DFT results

* Sb3Al2N5 in No. 119, on the lattice of In3Al2N5: DFT-r2SCAN density of states within about 0.2 eV of the Fermi level 0.355 states/eV per atom
* Zn3HgS3Se in No. 6: Stillinger-Weber (force field) bulk modulus 75 GPa
* Fe6Ni3SiGe2 in No. 44: DFT-PBEsol bulk modulus 204 GPa
* RuGe in No. 191: r2SCAN+SOC density of states within about 0.2 eV of the Fermi level 1.073 states/eV per atom
* Nb11Ru in No. 71: DFT-r2SCAN lowest optical phonon at the zone centre (negative if imaginary) 112.6 cm⁻¹
* BeSe (beryllium selenide) in No. 164: r2SCAN+rVV10 calculated smallest direct gap 4.715 eV [measured: BeSe (zincblende, F-43m): smallest direct gap 5.5 eV (direct gap at zone centre)]
* Sn3S4Te2 in P-3m1: DFT (LDA) energy of formation -0.32 eV per atom
* Au2SnTe3 in No. 36: SCAN+rVV10 (remark: doubtful: the cells may differ in a second way, such as a distortion that only some of them made, so their differences needn't come from the stated change) volume 31.1 Å³ per atom
* MgZn2As2 in No. 164: SevenNet-l3i5 (machine-learned potential) elastic constant C44 5.50 GPa, Poisson's ratio (Hill average) 0.402, longitudinal speed of sound in a polycrystal 3.759 km/s, transverse speed of sound in a polycrystal 1.522 km/s, elastic Debye temperature 189.4 K
* ZrSSe in No. 11, +0.75% biaxial strain in the (100) plane: r2SCAN+D3(BJ) volume 24.6 Å³ per atom
* Zr2InN in R-3m: DFT (LDA) energy of formation -1.33 eV per atom
* K4ZnBi2 in No. 166: DFT-PBEsol bulk modulus 12 GPa
* K3RbAu2P2 in Pm: DFT (LDA) mean electron mass 0.24 electron masses
* AgCd2InS4 in I-42m, -1.5% biaxial strain in the (001) plane: DFT (LDA) energy relative to the unstrained cell 1.732 meV/atom, mean in-plane stress, positive in tension -0.779 GPa
* Ag2ZnSiSSe3 in No. 8, -1.6% biaxial strain in the (100) plane: DD-r2SCANH calculated band gap 1.91 eV
* Sn2GeSi in No. 25, at 2 GPa: DFT-PBEsol calculated band gap 0.00 eV
* Sr3Mg2Cu2As4 in No. 164: HISS calculated smallest direct gap 1.663 eV, hole mass (harmonic mean over directions) 0.195 m_e
* NiCu2Al3 in No. 65: SCAN calculated band gap 0.00 eV
* AgMnInSe3 in No. 1: DFT-r2SCAN bulk modulus 51 GPa
* ZnAgAl2 in P4/mmm: DFT-PBEsol density of states within about 0.2 eV of the Fermi level 0.336 states/eV per atom, elastic constant C11 147.9 GPa, elastic constant C12 80.49 GPa, elastic constant C13 57.60 GPa, elastic constant C33 154.1 GPa, elastic constant C44 -2.91 GPa
* TiW2 in No. 227: PBEsol+DMFT largest lasting moment of a d shell in the paramagnet 0.059 μB, largest instantaneous moment of a d shell 1.593 μB, mass enhancement of the quasiparticles 1.064
* Zn3Hg2Te5 in No. 160: DFT-PBEsol energy of formation -0.28 eV per atom
* Ag2RuBr6 in No. 148: DFT-HSE06 net moment 0.22 μB per atom
* Ti8Mo2NiPt in I4/mmm: MACE-MPA-0 (machine-learned potential) highest zone-centre vibration of the computed cell 263.3 cm⁻¹
* SbRhF6 in No. 148: DFT-PBEsol volume 14.8 Å³ per atom
* BaNiSn3 in No. 107, +2% biaxial strain in the (001) plane: DFT-PBEsol density of states within about 0.2 eV of the Fermi level 0.405 states/eV per atom, energy relative to the unstrained cell 7.425 meV/atom, mean in-plane stress, positive in tension 2.164 GPa
* AgIrCu in No. 129: PET-OMat-S (machine-learned potential) elastic constant C44 65.79 GPa, Poisson's ratio (Hill average) 0.364, longitudinal speed of sound in a polycrystal 4.068 km/s, transverse speed of sound in a polycrystal 1.882 km/s, elastic Debye temperature 258.0 K
* SnSi2Ge3 in No. 156, -1% biaxial strain in the (0001) plane: GFN1-xTB (tight binding) energy relative to the unstrained cell 2.269 meV/atom, mean in-plane stress, positive in tension -1.416 GPa
* ZnTe in F-43m: RS-DDH calculated smallest direct gap 2.131 eV [measured: band gap 2.39 eV (2 K)]
* SrMg2As2O8 in No. 148: DFT-r2SCAN density 4.365 g/cm³, mean distance to the nearest neighbour 1.835 Å, lattice constant a 4.986 Å, lattice constant c 21.95 Å
* Ca2MnO3 in No. 71: DFT-PBEsol density of states within about 0.2 eV of the Fermi level 0.149 states/eV per atom, spin polarisation near the Fermi level -27.72 %, largest spin moment on one atom 2.608 μB
* Mg2CdZn2Te5 in No. 119: DFT-HSE06 mean electron mass 0.15 electron masses